PBE0 gives ordered In$_{0.5}$Al$_{0.5}$Sb (space group P$\bar{4}$m2, No. 115) (ε_[100] = -0.5%, uniaxial) a computed energy gap of 1.93 eV.
HSEsol gives GeIn$_2$Te$_4$ (space group R3m, No. 160) a computed energy gap of 0.00 eV.
HSE06 predicts that ordered Hf$_{0.5}$Ti$_{0.5}$O$_2$ (space group C2/m, No. 12) has a computed energy gap of 4.31 eV. When Hf0.5Ti0.5O2 (orthorhombic, Pbcn) is measured, the optical gap is 3.42 eV (film, annealed, indirect allowed transition, XPS Hf:Ti 0.38:0.62, optical absorption).
PBE gives Sr$_2$HfPbO$_6$ (space group P4/mmm, No. 123) a computed energy gap of 1.59 eV.
PBEsol predicts that InGaS$_3$ (space group C2/m, No. 12) has a computed energy gap of 0.29 eV. As measured, InGaS3 (P61) has a band gap of 2.73 eV (imaging spectroscopic ellipsometry).
PBE predicts that M'-YTaO$_4$ (space group P2/c, No. 13) has a computed energy gap of 4.08 eV. Experimentally, it has a band gap of 5.1 eV (powder, absorption edge and luminescence excitation).
LDA gives Ge$_5$C$_7$ (space group P3m1, No. 156) a computed energy gap of 0.00 eV.
PBE predicts that LaFe3Si2 (space group P6/mmm) (spins ferromagnetic) has a computed energy gap of 0.00 eV.